Task: estimate the DFT (PBEsol) result for TaPb2CGe2 (P3m1, trigonal).
Answer: density of states within about 0.2 eV of the Fermi level 0.450 states/eV per atom

Q: What does DFT-LDA give for cubic perovskite PbHfO3 (remark: doubtful: it includes the strain energy of another functional's geometry)?
A: The formation energy is -2.9 eV/atom.

Q: What does DFT (PBEsol) give for calcium magnesium germanide (CaMgGe) (F-43m, cubic)?
A: The elastic constant C44 is 25.24 GPa, the Poisson's ratio (Hill average) is 0.220, the longitudinal speed of sound in a polycrystal is 5.321 km/s, the transverse speed of sound in a polycrystal is 3.188 km/s and the elastic Debye temperature is 357.7 K.

Task: estimate the GFN1-xTB (tight binding) result for silver gold chloride (Ag3AuCl4) (P-43m, cubic).
Answer: bulk modulus 43 GPa

Task: estimate the DFT-LDA result for intermetallic PtInAl (F-43m, cubic) (biaxially strained by +2.4% in the (001) plane) (remark: without LO-TO splitting).
Answer: highest zone-center phonon 246 cm-1

Task: estimate the DFT (PBEsol) result for V4GaO8 (F-43m).
Answer: volume 10 Å³/atom

Q: What does GW (G0W0 from PBE) give for PbHgSeTe (P6_3mc, hexagonal)?
A: The calculated band gap is 0.8 eV.

Q: What does DFT (PBE) give for Pt7GeSi (P3m1, trigonal)?
A: The formation energy is -0.2 eV/atom.

Task: estimate the AM05 result for lead scandium niobium oxide (Pb2ScNbO6) (P4/mmm, tetragonal) (remark: doubtful: it includes the strain energy of another functional's geometry).
Answer: formation energy -2.3 eV/atom

Task: estimate the DFT (PBEsol) result for cesium gold antimonide (Cs5AuSb2) (R-3m, rhombohedral).
Answer: calculated band gap 0.7 eV

Task: estimate the DFT-LDA result for intermetallic Ir2NiAg2Cu7 (Pmm2, orthorhombic).
Answer: formation energy 0.2 eV/atom

Task: estimate the DFT (PBEsol) result for SnPbSSe (P3m1).
Answer: lattice constant a 4.057 Å, lattice constant c 7.497 Å, density 6.791 g/cm³ and mean distance to the nearest neighbour 2.848 Å

Q: What does DFT (PBEsol) give for sodium strontium vanadium oxide (Na2SrV4O12) (P4/nbm, tetragonal) (uniaxially strained by +1.5% along [110])?
A: The lattice constant a is 10.61 Å, the lattice constant c is 4.970 Å, the density is 3.143 g/cm³, the mean distance to the nearest neighbour is 1.810 Å, the shortest distance from V to its first shell of neighbours is 1.650 Å and the longest distance from V to its first shell of neighbours is 1.799 Å.
Experiment gives unstrained Na2SrV4O12 (P4/nbm) a = 10.634, c = 4.962 Å (powder diffraction).

Q: What does MACE-MPA-0 (machine-learned potential) give for ordered Sn0.25Si0.625Ge0.125 (P3m1, trigonal) (+1% strain along [11-20], no Poisson relaxation)?
A: The energy relative to the unstrained cell is 0.855 meV/atom and the uniaxial stress, positive in tension is 1.124 GPa.

Q: What does DFT-LDA give for rhombohedral LaAlO3 (R-3c, rhombohedral)?
A: The electron effective mass is 0.72 m_e.

Q: What does PET-OMAD-S (machine-learned potential) give for a sheet of ZrPtS3Se?
A: The formation energy is -0.9 eV/atom.

Q: What does rev-vdW-DF2 give for tantalum tungsten nitride (TaWN2) (Pmm2, orthorhombic) (biaxially strained by -3% in the (100) plane)?
A: The volume is 10 Å³/atom.

Q: What does DFT (PBEsol) give for intermetallic W4Ta3 (I4mm, tetragonal) (fixed W4Mo3 cell)?
A: The density of states within about 0.2 eV of the Fermi level is 0.702 states/eV per atom.

Task: estimate the DFT (PBE) result for rhombohedral KNbO3.
Answer: lattice constant a 5.735 Å, lattice constant c 7.060 Å, density 4.459 g/cm³, mean distance to the nearest neighbour 2.071 Å, shortest distance from O to its first shell of neighbours 1.893 Å and longest distance from O to its first shell of neighbours 1.893 Å
In experiments on KNbO3 (perovskite type), the density is 4.62 g/cm³ (X-ray cell volume).

Task: estimate the PBE+D3(BJ) result for CdHgCl4 (P-4m2) (remark: without LO-TO splitting).
Answer: highest zone-center phonon 261 cm-1

Q: What does DFT (PBEsol) give for Cd3ZnS3Se (Pm, monoclinic) (uniaxially strained by +2.25% along [010])?
A: The electron effective mass is 0.11 m_e.

Task: estimate the r2SCAN meta-GGA result for L11 NiCu (R-3m, rhombohedral).
Answer: mean Fermi velocity 3.739 10⁵ m/s

Q: What does PW91 give for lanthanum silver oxide (LaAgO2) (P-6m2, hexagonal) (biaxially strained by -3% in the (0001) plane)?
A: The density of states at the Fermi level is 0.026 states/eV per atom.

Task: estimate the PET-OMat-S (machine-learned potential) result for In3GaP4 (Amm2) (on the lattice of In3GaAs4).
Answer: shear modulus (Hill average) 30.20 GPa, Young's modulus (Hill average) 68.79 GPa, Poisson's ratio (Hill average) 0.139, longitudinal speed of sound in a polycrystal 4.263 km/s, transverse speed of sound in a polycrystal 2.760 km/s and elastic Debye temperature 296.3 K